rock-salt lithium bromide
functional: AM05
formation energy per atom: -1.51 eV atom⁻¹
experiment: formation enthalpy = -83.9 kcal/mol, or -1.82 eV/atom (NaCl type, 298 K)

L12 ScPt3
functional: vdW-DF2
formation energy per atom: -1.06 eV atom⁻¹
experiment: formation enthalpy = -380 kJ/mol

rhombohedral antimony triiodide
functional: revPBE+D3
formation energy per atom: -0.32 eV atom⁻¹
experiment: formation enthalpy = -98 kJ/mol (298 K)

RDP (RDP) (I-42d, No. 122)
functional: RPBE
formation energy per atom: -1.69 eV atom⁻¹
experiment: formation enthalpy = -1562.9 kJ/mol, or -2.0248 eV/atom (298 K)

Ba3Ta2Se9 (P21/c, No. 14)
functional: DFT (PBE)
formation energy per atom: -1.30 eV atom⁻¹

PbVO2(SeO3)F (Pbca, No. 61)
functional: DFT (PBE)
formation energy per atom: -1.71 eV atom⁻¹

LiEuPSe4 (Ama2, No. 40)
functional: LAK
formation energy per atom: -1.00 eV atom⁻¹

orthorhombic BaI2 (Pnma)
functional: HSE06+D3
formation energy per atom: -2.10 eV atom⁻¹
experiment: formation enthalpy = -602 kJ/mol (298 K)

isoferroplatinum (FePt3)
functional: DFT (PBE)
formation energy per atom: -0.22 eV atom⁻¹
experiment: formation enthalpy = -82.6 kJ/mol, or -0.214 eV per atom (give or take 0.024)

zircon-type yttrium chromate(V)
functional: revPBE+D3
remark: D3 may have made this false
formation energy per atom: -2.61 eV atom⁻¹

Cs2HgSn3S8 (P212121, No. 19)
functional: vdW-DF2
formation energy per atom: -0.65 eV atom⁻¹

epsilon-iron monosilicide (P213, No. 198)
functional: vdW-DF2
formation energy per atom: -0.13 eV atom⁻¹
experiment: formation enthalpy = -78 kJ/mol

tetragonal zircon BVO (I41/amd, No. 141)
functional: HSE06 hybrid DFT
formation energy per atom: -1.97 eV atom⁻¹

ScAg2 (I4/mmm, No. 139)
functional: PBE+D3
formation energy per atom: -0.33 eV atom⁻¹

cattierite (cobalt disulfide)
functional: revTPSS
formation energy per atom: -0.36 eV atom⁻¹
experiment: formation enthalpy = -33.5 kcal/mol (298 K)

filled skutterudite CeRu4P12
functional: r2SCANh
formation energy per atom: -0.83 eV atom⁻¹